Simulation summary

Formula; Space group; System; Theory; Remark; Result; measured
Ca1 O1 Sc2; P63/mmc; without spin polarization; r2SCAN; -; calculated band gap 0.00 eV; -
LaPt2Si; Cmcm; -; the RPA on formation and cohesion (on r²SCAN's orbitals); -; formation energy by the RPA -1.10 eV per atom; -
natroxalate (Na2C2O4); -; -; r2SCAN; -; bulk modulus 43 GPa; -
normal spinel MgAl2O4; -; -; r2SCAN; -; "density 3.58 g/cm³; energy above competing phases -41 meV/atom; cohesive energy 6.15 eV/atom"; density = 3.58 g/cm³ (spinel, transparent ceramic), cohesive energy = 6.101 eV per atom
Ba2 Bi2 O1 Sr2 (001); I4/mmm; -; r²SCAN+rVV10; -; ionization energy 2.94 eV; -
Al4CO4; Cmc21; -; SCAN; -; volume 12.3 Å³ per atom; volume = 12.46 Å³/atom (diffraction)
Ca1 Li1 N1; Pnma; -; r²SCAN+rVV10; -; bulk modulus 76 GPa; -
Be1 Hg3 Te4; P-43m; -; r²SCAN+rVV10; -; volume 31.2 Å³ per atom; -
Mg5VO6; C2/m; -; r²SCAN+DMFT on the frontier bands at 600 K, paramagnetic; -; "gap of the paramagnet by DMFT on the frontier bands 6.53 eV; lasting local moment by DMFT on the frontier bands 3 μB"; -
Cr1 Se3 Tb1; Pnma; -; HSE06; 4f levels left out; calculated least direct gap 0.76 eV; -
Co2 Y13; C2/m; -; r2SCAN; -; "shear modulus 26 GPa; Young's modulus 64 GPa"; -
Gd4CoCd; F-43m; (111) surface; r2SCAN; -; surface energy 0.98 J/m²; -
Co1 Cs2 F5; Cmmm; -; HSE06; -; volume 22.1 Å³ per atom; -
periclase (MgO); -; -; r²SCAN+rVV10; -; formation energy -3.03 eV per atom; formation enthalpy = -143.84 kcal/mol (fcc, 298 K)
Ga1 Hf3 N2; P63/mmc; -; r2SCAN; -; bulk modulus 198 GPa; -
orthorhombic perovskite BiInO3; Pna21; gap: HSE06, wavelength: 589, thickness: 500; an independent-particle absorption spectrum with spin-orbit coupling (r²SCAN, with HSE06's shift); -; "calculated height of the onset of absorption above the band gap with spin-orbit coupling 0.09 eV; refractive index at 589 nm with spin-orbit coupling 2.42; birefringence at 589 nm with spin-orbit coupling 0.096"; -
Sr2Ru3O8; C2/m; double counting: fixed, bands: pbesol, kelvin: 600; PBEsol+DMFT at 600 K with a fixed double counting, paramagnetic; -; "paramagnet's gap by DMFT 0.0 eV; paramagnet's largest lasting local moment along one axis by DMFT 1.27 μB; largest instantaneous local moment along one axis by DMFT 1.853 μB"; -
Ag1 As2 Ga3 Se2; P-4m2; -; r2SCAN; -; "shear modulus 28 GPa; Young's modulus 74 GPa"; -
Ga2SiTe; I-42d; -; r2SCAN; -; magnetic moment 0.00 μB per atom; -
Mg1 O14 V4 Zn3; P1; without spin polarization; r²SCAN+U+rVV10; -; "shear modulus 32.3 GPa; Young's modulus 82.2 GPa"; -
CaGaAs; Pnma; -; r2SCAN; -; magnetic moment 0.00 μB per atom; -
Cs3 F6 Tl1; I4/mmm; -; r2SCAN; -; "density 4.87 g/cm³; energy above competing phases 66 meV/atom; cohesive energy 3.52 eV/atom"; -
O6 Si2 Sn1; C2/c; -; an optimally tuned hybrid with spin-orbit coupling; -; calculated band gap 6.97 eV; -
K1 Na2 P1 S4; I-42m; -; r2SCAN; -; calculated least direct gap 2.98 eV; -